Within DFT (PBEsol), ordered In0.875Al0.125As [Pmm2] (on the lattice of In7AlSb8) is found to have a calculated band gap of 0.0 eV.
An atomically thin sheet of ordered W0.5Mo0.5S1.5Te0.5 (+0.8% biaxial strain in its plane) was studied in DFT (PBEsol), where its hole mass (harmonic mean over directions) equals 4.153 m_e, its energy relative to the unstrained cell equals 1.670 meV/atom and its mean in-plane stress, positive in tension equals 1.218 N/m.
Al4CO4 [Cmc2_1] was studied in r2SCANh, where its calculated band gap equals 5.1 eV.
Within DFT (PBEsol), Pt2Si3 [P6_3/mmc] (+3% biaxial strain in the (10-10) plane) is found to have a density of states within about 0.2 eV of the Fermi level of 0.310 states/eV per atom, an energy relative to the unstrained cell of 20.94 meV/atom and a mean in-plane stress, positive in tension of 7.112 GPa.
Y4C3 [I-43d] (at 1.5 GPa) was studied in HSE06 hybrid DFT, where its lattice constant a equals 7.810 Å, its density equals 5.461 g/cm³, its mean distance to the nearest neighbour equals 2.419 Å, its shortest distance from Y to its first shell of neighbours equals 2.419 Å, its longest distance from Y to its first shell of neighbours equals 2.419 Å and its change in volume equals -1.706 %.
Ni3Co7Fe2 [Cm] was studied in HSE06 hybrid DFT, where its calculated band gap equals 0.0 eV.
Within HSE06 hybrid DFT, MnNbSe5 [P2_1/m] (remark: not the ground state) is found to have a density of states within about 0.4 eV of the Fermi level of 0.204 states/eV per atom, a spin polarisation near the Fermi level of 62.42 % and a largest spin moment on one atom of 4.012 μB.
Within HSE06+D3, VMoReSe5Te [Cm] (+1.8% shear strain between [010] and [100]) is found to have a calculated smallest direct gap of 1.363 eV, an energy relative to the unstrained cell of 0.600 meV/atom and a shear stress of 0.500 GPa.
Within PBEsol+DMFT, C18H16Cl2N4Pd [P-1] (at 1 GPa) is found to have a calculated band gap of 2.4 eV.
Within rVV10, C14H10 [P2_1] (at 6 GPa) (remark: doubtful: the cell isn't fully relaxed; without LO-TO splitting) is found to have a highest zone-center phonon of 3198 cm-1. In experiments on C14H10 (P21) at ambient pressure, the highest zone-centre phonon is 3088 cm⁻¹ (295 K, Raman scattering).
Bi3SbO2S4 [Cm] was studied in TASK, where its calculated smallest direct gap equals 2.300 eV.
Ir5CrSc6 [Immm] (at 3 GPa) was studied in DFT (PBEsol), where its density of states within about 0.4 eV of the Fermi level equals 0.514 states/eV per atom, its spin polarisation near the Fermi level equals -35.12 % and its largest spin moment on one atom equals 2.823 μB.
Within SOGGA11, RhCo2PdO6 [R3] (R3 order with 50% unlike pairs) (remark: doubtful: it includes the strain energy of another functional's geometry) is found to have a formation energy of -0.4 eV/atom.
Within PET-MAD-S 1.6 (machine-learned potential), Nb2Hf2Ge3 [C2/m] is found to have a lowest optical phonon at the zone centre (negative if imaginary) of 94.33 cm⁻¹.
Within SevenNet-l3i5 (machine-learned potential), Ga7P5Sb2 [R3m] (-1.5% biaxial strain in the (10-10) plane) is found to have a volume of 23 Å³/atom.
Pd4SrO8 [R-3m] (+1.5% biaxial strain in the (0001) plane) was studied in PET-MAD-S 1.6 (machine-learned potential), where its energy relative to the unstrained cell equals 5.266 meV/atom and its mean in-plane stress, positive in tension equals 3.764 GPa.